DFT results

La3NOS2 (space group C2/m, #12) / MACE-MPA-0+D3(BJ) (machine-learned potential) / Hill shear modulus 36.91 GPa / Hill-averaged Young's modulus 93.87 GPa / Poisson's ratio (Voigt–Reuss–Hill average) 0.272 / polycrystalline longitudinal elastic wave velocity vl 4.664 km/s / vt (polycrystal) 2.612 km/s / Debye temperature ΘD from the average sound velocity 307.1 K
LiSr2AgP2 (space group P-6m2, #187) / AM05 / Hill shear modulus 39.22 GPa / Hill-averaged Young's modulus 94.81 GPa / single-crystal elastic constant C11 126.6 GPa / single-crystal elastic constant C12 34.75 GPa / single-crystal elastic constant C13 26.70 GPa
Mg2Pb3S3Se2 (space group Imm2, #44), at 8 GPa / HSE06 / longest Se–X distance (X = first-shell neighbor) 2.893 Å / relative change in volume ΔV/V0 -10.61 %
Ta8Hg (space group I4/mmm, #139), +1.6% uniaxial strain along [110] / r²SCAN / N(E) within ~0.2 eV of EF 0.773 states/eV per atom / total energy per atom referenced to zero strain 2.977 meV atom⁻¹ / axial stress under uniaxial loading (tensile positive) 3.179 GPa
Hg3Zn4S3Te4 (space group R3m, #160) / r²SCAN / V/N 27.4 Å³/atom
Hg3S2Te (space group P6_3mc, #186) / Stillinger-Weber (force field) / single-crystal elastic constant C44 17.67 GPa / Poisson's ratio (Voigt–Reuss–Hill average) 0.357 / polycrystalline longitudinal elastic wave velocity vl 3.154 km/s / vt (polycrystal) 1.485 km/s / Debye temperature ΘD from the average sound velocity 164.7 K
BaAu3Ni2 (space group P6/mmm, #191) / PBEsol (remark: without LO-TO splitting) / maximum zone-center phonon frequency (no LO-TO splitting) 237 cm⁻¹
corundum-type vanadium sesquioxide / r²SCAN / V/N 10.1 Å³/atom; vs measured: volume 9.91 Å³/atom (diffraction)
Zr3NbAl2C2 (space group P3m1, #156), -1% biaxial strain in the (0001) plane / PBEsol / V/N 16.0 Å³/atom
BaMg4GeSi2 (space group P4/mmm) / HSE06 / N(E) within ~0.2 eV of EF 0.084 states/eV per atom
CsCl-type TaRu / LDA / calculated energy gap 0.00 eV
SrAu5Zn (space group I-4m2, #119), at 5 GPa / PET-MAD-S 1.6 (machine-learned potential) / V/N 18.8 Å³/atom